DFT results

At the DFT (r2SCAN) level, europium (Cmme) shows an average volume per atom of 43.3 Å³/atom. In the lab, Eu (Im-3m) shows a volume of 47.13 Å³/atom (5 K, diffraction).

At the DD-RSH-CAM with spin-orbit coupling level, CsCu₃S₂ (P3̄m1) shows a calculated band gap of 3.97 eV.

According to DFT (r2SCAN), In2GeSe (I-42d) has a total magnetic moment per atom of 0.00 μ_B/atom.

According to DFT (r2SCAN), AsAu₂P₂ (C2/m) has a total magnetic moment per atom of 0.00 μ_B/atom.

According to r2SCAN+rVV10, CdMg₂Se₂Te (P3m1) has a calculated direct gap Eg^dir of 1.59 eV.

At the DFT (r2SCAN) level, tungsten diarsenide (C2/m) shows a G of 95 GPa and a Young's modulus E of 239 GPa.

At the hybrid DFT (HSE06) level, La₂MgO₆Ru (R3̄) shows a calculated direct gap Eg^dir of 2.09 eV.

According to DFT (r2SCAN), the (114) surface plane of AgIn₃P₂Te₂ (P4̄m2) (remark: on (114), next to In and P) has a r2SCAN activation energy for H₂ dissociation from the gas phase of 0.812 eV, a ΔE‡_diss(H₂*, r²SCAN) of 0.87 eV, an ETS for H₂ dissociation in r2SCAN of 0.81 eV and a r2SCAN dissociative adsorption energy of H₂ (adjacent fragments) of -0.35 eV.